Zn2AgAl (space group #216), using the Li2AgAl cell parameters by DFT-PBE -> mean nearest-neighbour (NN) spacing 2.730 Å, average nearest-neighbor distance at the 8-coordinate Zn site 2.730 Å
SnGeTe2, 2D sheet, ε_biax = +4% in plane by revPBE -> electron effective mass m* 0.13 m0
fluorite-type CoSi2 (space group Fm-3m) by GFN1-xTB (tight binding) -> G_Hill 43.83 GPa, E_VRH 121.3 GPa, single-crystal elastic constant C11 217.0 GPa, single-crystal elastic constant C12 151.4 GPa, single-crystal elastic constant C44 53.21 GPa [experiment: Young's modulus 160 GPa, C11 225 GPa (single crystal, 298 K, ultrasonic), C12 138 GPa (single crystal, 298 K, ultrasonic), C44 84 GPa (single crystal, 298 K, ultrasonic)]
FeMnCdPb (space group #99), at a pressure of 4.5 GPa by DFT-PBEsol -> mean atomic volume 17 A^3/atom
ZrSnS4 (space group #74), using the TiSnS4 cell parameters by DFT-PBE -> mean nearest-neighbour (NN) spacing 2.553 Å, average nearest-neighbor distance at the 6-coordinate Zr site 2.559 Å
tetragonal SiS2 (space group I-42d), -3% uniaxial strain along [100] by DFT-PBEsol (remark: without LO-TO splitting) -> ω_max(Γ) 542 1/cm [experiment: unstrained SiS2 (bulk chain structure of edge-sharing tetrahedra, Ibam): highest zone-centre phonon 630 cm⁻¹ (Raman)]
SnAl2 (space group Immm) by DFT-PBE -> density ρ 4.596 g/cm3, mean nearest-neighbour (NN) spacing 2.915 Å, unit-cell edge length a 3.075 Å, unit-cell parameter b 3.963 Å, cell parameter along the c axis 10.24 Å, average nearest-neighbor distance at the 12-coordinate Sn site 3.147 Å
hcp rhenium, ε_biax = +3% in the (11-20) plane, all other strains zero by DFT (LDA) -> electronic density of states near the Fermi level (within about 0.2 eV) 0.866 states/eV per atom
ScVAs3I3 (space group #6), -2.4% biaxial strain parallel to (001) by PBE+D3(BJ) -> total magnetic moment per atom 0.3 μB/atom
MgZn4O5 (space group #160), -0.5% biaxial strain parallel to (0001) by DFT-PBEsol -> electron effective mass m* 0.18 m0
In4PN3 (space group P-43m) by MACE-MPA-0 (machine-learned potential) -> mean atomic volume 18 A^3/atom
Sb4CoNi3O12 (space group #2) by PBE+U -> total magnetic moment per atom 0.1 μB/atom